First-principles data

Calculations on TiSnO4 in I41md with r2SCAN yield a theoretical band gap of 2.18 eV.
Calculations on B2 NbRu(211) surface with r2SCAN yield a WF of 4.05 eV.
With r2SCAN, we obtain for praseodymium zinc titanium oxide (Pr₂ZnTiO₆) in #148 a cell volume per atom of 12.1 Å^3/atom.
Calculations on ordered Ba₀.₅Sr₀.₅Ge(001) surface in #59 with PBE yield a WF of 1.80 eV.
Calculations on Tl₃AsS₄(100) surface in #217 with HSE06, with the vacuum from r2SCAN+rVV10 yield an ionization energy of the lowest-energy surface (HSE06) of 5.93 eV and a depth of the HSE06 conduction band minimum below the vacuum level of 3.97 eV.
With VASP (PBE+U), we obtain for a 800 nm Ga₁₄In₂₂N₃₆ layer (doping level 4E17/cm³) containing Ca impurities a trap level above the valence band edge of 0.4379 eV, a log10 of the Shockley–Read–Hall lifetime of -9.30 s, an OCV of 0.914 V, a photovoltaic conversion efficiency of 5.79 % and a log10 of the dark current per unit area of -15.5 A/cm².
With learned potential, on a structure that it relaxed and DFT didn't, we obtain for the (001) facet of samarium nickel antimonide (SmNiSb₂) in #129 a carbon adsorption energy predicted by a machine-learning interatomic potential on a structure optimised by the potential rather than by DFT of 3.71 eV, a CH₃ adsorption energy from a machine learning potential (structure relaxed with that potential, not DFT) of 0.66 eV and an adsorption energy difference (C minus CH₃) from a machine-learning interatomic potential at its own optimized geometry without DFT reoptimization of 3.04 eV.
With HSE06, we obtain for copper scandium selenide (CuScSe₂) in #186 a theoretical band gap of 1.53 eV.
Calculations on the Y-Os-Al compound Y₂Os₂Al in #15 with r2SCAN yield a theoretical band gap of 0.00 eV.
Calculations on platinum phosphide (Pt₃P₂) in #72 with r2SCAN yield a ΔHf of -0.43 eV atom⁻¹.
With PBE, we obtain for the Cs-Pt compound CsPt in #221 a magnetic moment per atom of 0.00 μB per atom.
Calculations on Er₄Cu(C₂O₄)₂(HPO₃)₄(OH)·7H₂O in #1 with r2SCAN yield a ΔHf of -1.78 eV atom⁻¹.
With our DFT code (r2SCAN), we obtain for MoS₂ containing 10^20.5 Ti atoms/cm³, grown at 1100 °C and anion richness 0.3 (0 = anion-poor, 1 = anion-rich) a log10 hole carrier concentration (cm-3) of 19.30, a common logarithm of the compensating charge per cubic centimetre of 19.73 and a supersaturation of the dopant of 0.707 eV.
Calculations on Si, doped with 10^20.12 cm⁻³ Ga, grown at 800 °C with VASP (PBEsol with hybrid band edges) yield a log10 hole carrier concentration (cm-3) of 20.12, a thermal ionisation energy of the acceptor of 0.0431 eV, a log₁₀ of the solubility C_sol in cm⁻³ of 19.21 and a supersaturation of the dopant of 0.401 eV.
With r2SCAN, we obtain for Ti3SiC2 in P63/mmc a cell volume per atom of 12.0 Å^3/atom. In the lab, it shows a volume of 11.89 Å³/atom (diffraction).
Calculations on GaN: GaN with 2 N and 2 H added, in charge state +2, structure a0a402 with our DFT code (PBEsol) yield an E − E_initial of -1.69 eV.
Calculations on rubidium lanthanum sulfide (RbLaS₂) in #166 with HSE06 yield a theoretical direct gap Eg^dir of 3.78 eV.
With HSE06 defect and phase energies in mass-action equilibrium, we obtain for GaSe, doped with 10^18.65 cm⁻³ P and 10^16 cm⁻³ O, grown at 400 °C with anion share 1 a supersaturation of the dopant of 0.886 eV.
With r2SCAN, we obtain for the Tb-Ni-Ir compound Tb₂NiIr in #26 a cell volume per atom of 20.8 Å^3/atom.
Calculations on the (110) facet of barium platinum silicide (BaPtSi₃) in #107 (alternative slab cut) with PBE yield a surface energy γ of 0.85 J m⁻².
Calculations on the (111) facet of strontium rhodium boride (SrRh₂B₂) in #70 with r2SCAN yield a surface energy γ of 1.22 J m⁻².
Calculations on the (0001) facet of ruthenium osmium boride (Ru₂Os₂B₃) in #160 with learned potential, on a structure that it relaxed and DFT didn't yield a nitrogen adsorption energy predicted by a machine-learning interatomic potential on a structure optimised by the potential rather than by DFT of -0.59 eV, an oxygen adsorption energy predicted by a machine-learning interatomic potential on a structure optimised by the potential rather than by DFT of 0.13 eV and an E_ads(N) − E_ads(O) from an MLIP (MLIP-relaxed structure, no DFT relaxation) of -0.73 eV.
With HSE06, we obtain for YGaGeO₅ in #55 a theoretical direct gap Eg^dir of 5.37 eV.
With r2SCAN, we obtain for cubic double perovskite Sr₂AlNbO₆ a high-frequency dielectric constant ε∞ (r2SCAN) of 4.24.